TbFeO3 (space group Pnma) was studied in RPBE, where its volume equals 11.9 Å³/atom. Experiment gives it a volume of 11.39 Å³/atom (diffraction).

Within revPBE, magnetite (Fe3O4) is found to have an elastic constant C33 of 218 GPa, an elastic constant C44 of 57.9 GPa and an elastic constant C66 of 57.9 GPa. Experiment gives it a C44 of 95.5 GPa (magnetite, spinel, single crystal, 298 K).